Calculated properties

According to r²SCAN, a Hg dopant on a Zn site in Cu₄Zn₄Al (space group I4/mmm, no. 139) (1-in-12 replacement) has a unit cell dimension a of 7.865 angstrom, a unit cell dimension c of 3.818 angstrom, an average distance from the dopant site to its 12 nearest neighbors of 2.706 angstrom and a volume change per atom of 2.452 %.
At the r²SCAN level, V₂W₆CN₇ (space group P3m1, no. 156) shows a unit cell dimension a of 2.844 angstrom and a unit cell dimension c of 22.44 angstrom.
At the r²SCAN level, a Ge dopant on a Ga site in TiGa₂F₈ (space group C2/m, no. 12) (1-in-6 replacement) shows a unit cell dimension a of 8.348 angstrom, a lattice parameter b of 6.807 angstrom, a unit cell dimension c of 5.104 angstrom, an average distance from the dopant site to its 5 nearest neighbors of 1.941 angstrom and a volume change per atom of -0.741 %.
According to rev-vdW-DF2, a Fe dopant on a W site (site 2 of 2) in TaW₃Se₈ (space group P-6m2, no. 187) (1-in-9 replacement) has a unit cell dimension a of 3.341 angstrom, a unit cell dimension c of 25.88 angstrom, an average distance from the dopant site to its 6 nearest neighbors of 2.459 angstrom and a volume change per atom of -0.515 %.
According to r²SCAN, a Zr dopant on an Y site (next to 12 Y) in CaY₃ (space group P-6m2, no. 187) (1-in-27 replacement) has a unit cell dimension a of 3.675 angstrom, a unit cell dimension c of 11.98 angstrom, an average distance from the dopant site to its 12 nearest neighbors of 3.528 angstrom and a volume change per atom of -1.077 %.
According to PBEsol, Hf₂Co₄Ga₃ (space group C2/m, no. 12) has a unit cell dimension a of 7.343 angstrom, a lattice parameter b of 4.292 angstrom, a unit cell dimension c of 7.866 angstrom, a density of 10.88 g/cm³, a mean nearest-neighbor separation of 2.444 angstrom and a lattice angle β of the conventional cell of 99.18 degrees.
Measurements on LiCNS (Pnma) find a = 12.151, b = 3.736 Å (single crystal, single-crystal X-ray diffraction, on the paper's own axes). According to HSE06, LiCNS (space group Pnma) has a unit cell dimension a of 12.56 angstrom, a lattice parameter b of 3.710 angstrom and a unit cell dimension c of 5.300 angstrom.
According to r²SCAN, a F dopant on an O site (next to 6 Sr) in ordered Sr₀.₇₅Ca₀.₂₅O (space group Pm-3m, no. 221) (1-in-16 replacement) has a unit cell dimension a of 5.080 angstrom, an average distance from the dopant site to its 6 nearest neighbors of 2.616 angstrom and a volume change per atom of -0.086 %.
At the r²SCAN level, Al substituting for Cd (site 2 of 3) in Cd5HgSSe5 (space group R3) (1 in 10) shows a unit cell dimension a of 7.452 angstrom, a unit cell dimension c of 21.09 angstrom, an average distance from the dopant site to its 4 nearest neighbors of 2.403 angstrom and a volume change per atom of -0.536 %.
At the HSE06 level, Ag₂AuGaF₆ (space group C2/m, no. 12) shows a unit cell dimension a of 7.127 angstrom, a lattice parameter b of 8.749 angstrom, a unit cell dimension c of 5.240 angstrom, a density of 6.593 g/cm³, a mean nearest-neighbor separation of 1.993 angstrom and a lattice angle β of the conventional cell of 113.1 degrees.
According to r²SCAN, W substituting for Ta (next to 2 Nb, 8 Ta and 4 V) in Ta3NbV (space group C2/m) (8.33% W) has a unit cell dimension a of 13.35 angstrom, a lattice parameter b of 4.573 angstrom, a unit cell dimension c of 5.628 angstrom, an average distance from the dopant site to its 14 nearest neighbors of 2.965 angstrom and a volume change per atom of -0.686 %.
According to r²SCAN, ordered GeSe₀.₂₅Te₀.₇₅ (space group Cm, no. 8) has a unit cell dimension a of 12.02 angstrom, a lattice parameter b of 8.233 angstrom and a unit cell dimension c of 4.371 angstrom.
At the r²SCAN level, Fe₇Co₅Ni₂ (space group P4/mmm, no. 123) (remark: doubtful) shows a unit cell dimension a of 2.832 angstrom and a unit cell dimension c of 19.99 angstrom.
At the r2SCAN+D3(BJ) level, WMo₂S₆ (space group Cm, no. 8) shows a unit cell dimension a of 5.494 angstrom, a lattice parameter b of 9.516 angstrom and a unit cell dimension c of 6.425 angstrom.
At the HSE06 level, strontium arsenide (Sr₃As₂) (space group Immm, no. 71) shows a unit cell dimension a of 4.613 angstrom, a lattice parameter b of 6.000 angstrom, a unit cell dimension c of 14.60 angstrom, a density of 3.392 g/cm³, a mean nearest-neighbor separation of 3.107 angstrom and a shortest interatomic contact of 3.093 angstrom.
At the HSE06 level, a Co dopant on a Ca site in davemaoite (calcium metasilicate) (space group Pm-3m, no. 221) (x_Co = 25%) (remark: doubtful: the cell's symmetry or starting geometry may have kept it from a lower structure) shows a unit cell dimension a of 3.550 angstrom, an average distance from the dopant site to its 12 nearest neighbors of 2.498 angstrom and a volume change per atom of -1.467 %.